First-principles data

Be₂C (beryllium carbide) (Fm-3m) (+0.8% [111] uniaxial strain) was studied in PBEsol, where its longitudinal speed of sound in a polycrystal equals 14.43 km/s, its transverse speed of sound in a polycrystal equals 9.738 km/s and its elastic Debye temperature equals 1678 K.
AlB₂N₃ (I-4m2) (under biaxial strain of -0.8% in the (001) plane) was studied in revPBE (remark: doubtful), where its hole mass (harmonic mean over directions) equals 0.773 m_e.
SnB₃ (tin boride) (R-3m) was studied in PBEsol, where its density of states within about 0.2 eV of the Fermi level equals 0.240 states/eV per atom.
Within WC, AsB₂Sb (R3m) is found to have a calculated smallest direct gap of 1.358 eV.
Within r²SCAN, hexagonal Ni₃Sn (remark: doubtful) is found to have a density of states within about 0.2 eV of the Fermi level of 0.569 states/eV per atom.
Within r²SCAN, 3C-GaP is found to have a mean electron effective mass of 0.31 m_e. In the lab, GaP (F-43m) shows an electron mass of 0.35 m_e (zincblende, X minimum).
Within LDA, ScInN2 (R3m) is found to have a hole mass (harmonic mean over directions) of 0.969 m_e.
Within PBE, ordered Sc₀.₅Al₀.₅N (P-4m2) (under biaxial strain of -1% in the (001) plane) is found to have an energy relative to the unstrained cell of 1.528 meV/atom and a mean in-plane stress, positive in tension of -1.912 GPa.
rutile SnO2 (P42/mnm) was studied in PBEsol, where its elastic constant C13 equals 142.9 GPa, its elastic constant C33 equals 402.6 GPa, its elastic constant C44 equals 88.78 GPa and its Poisson's ratio (Hill average) equals 0.302. When it is measured, the C13 is 156 GPa (single crystal, ultrasonic pulse superposition), the C33 is 449.6 GPa (single crystal), the C44 is 103.7 GPa (single crystal) and the Poisson's ratio is 0.29 (298 K).
CaCd2P2 (P-3m1) was studied in PBE, where its hole mass (harmonic mean over directions) equals 0.187 m_e.
ZrNbMoC₂ (zirconium niobium molybdenum carbide) (R3m) was studied in r²SCAN, where its bulk modulus equals 229 GPa.
Within PBEsol, TaZrC2 (P4/mmm) is found to have a volume of 12 Å³/atom.
cubic F₂Sr (under biaxial strain of -3.6% in the (001) plane) was studied in PBE, where its energy relative to the unstrained cell equals 18.47 meV/atom and its mean in-plane stress, positive in tension equals -5.005 GPa.
Within PBEsol, intermetallic Ru₃Ag (P4/mmm) is found to have a lowest optical phonon at the zone centre (negative if imaginary) of 112.7 cm⁻¹.
Within PBEsol, Be4TeS3 (P-43m) is found to have a volume of 16 Å³/atom.
shandite-type Ni3Sn2S2 (R-3m) was studied in PBEsol, where its lattice constant a equals 5.425 Å, its lattice constant c equals 13.02 Å, its density equals 7.168 g/cm³ and its mean distance to the nearest neighbour equals 2.315 Å. Measurements on it find a = 5.461, c = 13.188 Å and a density of 6.97 g/cm³ (rhombohedral, calculated from X-ray cell).
Within r²SCAN, rock-salt CTi (-1% [111] uniaxial strain) is found to have a phonon-limited resistivity at 300 K of 12 μΩ cm. In the lab, unstrained CTi (NaCl type, Fm-3m) shows a resistivity of 52 μΩ cm (298 K).
wurtzite CdTe (under an applied pressure of 3 GPa) was studied in PET-MAD-S 1.6 (machine-learned potential), where its volume equals 33 Å³/atom. Measurements on CdTe (F-43m) at ambient pressure find a volume of 34.01 Å³/atom (diffraction).
CdHgS2 (P-4m2) was studied in PBEsol, where its volume equals 25 Å³/atom.
Within PBEsol, BAlN2 (P-4m2) is found to have a density of 3.391 g/cm³, a mean distance to the nearest neighbour of 1.692 Å, a lattice constant a of 2.795 Å, a lattice constant c of 4.125 Å and a mean distance from the B site to its 4 nearest neighbours of 1.643 Å.
FeP2 (Pnnm) (on the lattice of RuP2) was studied in r²SCAN, where its calculated band gap equals 0.6 eV. Experiment gives unstrained FeP2 (Pnnm) a band gap of 0.37 eV.
Within SCC-DFTB (tight binding), Ag (Fm-3m) (+1.5% biaxial strain in the (001) plane) (remark: doubtful: the k-mesh, or the interpolation on it, may be too coarse) is found to have a volume of 19 Å³/atom. Experiment gives unstrained Ag (Fm-3m) a volume of 17.06 Å³/atom (diffraction).
Within rev-vdW-DF2, hcp Zn (P63/mmc) (+1.2% uniaxial strain along [11-20]) is found to have a calculated band gap of 0.0 eV. In experiments on unstrained Zn (P63/mmc), the band gap is 0 eV (a metal, no gap).
Within PBEsol, intermetallic SrLa (P4/mmm) is found to have a volume of 41 Å³/atom.
δ-AuSn (P6₃/mmc) was studied in r²SCAN, where its volume equals 23 Å³/atom. As measured, it has a volume of 22.35 Å³/atom (diffraction).
Within PBEsol, SrZn₂Sb₂ (strontium zinc antimonide) (P-3m1) is found to have a volume of 26 Å³/atom. Experimentally, it has a volume of 27.06 Å³/atom (diffraction).
ordered Cd₀.₅Zn₀.₅S (R3m) was studied in PET-OMAD-S (machine-learned potential), where its volume equals 22 Å³/atom.
Within LDA, intermetallic ScAg₂Al (Fm-3m) (at the lattice parameters of LiAg₂Al) is found to have a density of states within about 0.2 eV of the Fermi level of 0.351 states/eV per atom and a mean Fermi velocity of 6.218 10⁵ m/s.
6H-SiC (P63mc) (+1.5% uniaxial strain along [0001]) was studied in PET-OMat-S (machine-learned potential), where its mean lattice thermal conductivity at 300 K equals 292.7 W/(m K), its lattice thermal conductivity across the c axis at 300 K equals 328.0 W/(m K), its lattice thermal conductivity along the c axis at 300 K equals 222.0 W/(m K) and its mean lattice thermal conductivity at 300 K with a single isotope of each element equals 327.7 W/(m K). As measured, unstrained SiC (6H, P63mc) has a thermal conductivity of 4.9 W/(cm K) (300 K), a thermal conductivity of 4.9 W/(cm K) (in the basal plane, 298 K) and a thermal conductivity of 273 W/(m K) (single crystal, along c, 300 K, semi-insulating).
Within LDA, CoGe (cobalt germanide) (Pm-3m) is found to have an elastic constant C12 of 163.2 GPa, an elastic constant C44 of 33.92 GPa, a largest spin moment on one atom of 0.674 μB, a Poisson's ratio (Hill average) of 0.417, a longitudinal speed of sound in a polycrystal of 4.898 km/s and a transverse speed of sound in a polycrystal of 1.847 km/s.
Within PBEsol, MgZn₂O₃ (magnesium zinc oxide) (P3m1) (+0.5% [0001] uniaxial strain) is found to have a lattice constant a of 3.222 Å, a lattice constant c of 7.897 Å, a density of 4.750 g/cm³, a mean distance to the nearest neighbour of 1.970 Å, a shortest distance from Mg to its first shell of neighbours of 1.963 Å and a longest distance from Mg to its first shell of neighbours of 1.979 Å.
delta-NW (P-6m2) was studied in PET-OMAD-S (machine-learned potential), where its shear modulus (Hill average) equals 119.2 GPa, its Young's modulus (Hill average) equals 322.0 GPa, its elastic constant C11 equals 556.4 GPa, its elastic constant C12 equals 212.5 GPa, its elastic constant C13 equals 287.2 GPa and its elastic constant C33 equals 573.2 GPa. In experiments on NW (phase not stated), the Young's modulus is 390 GPa (single crystal).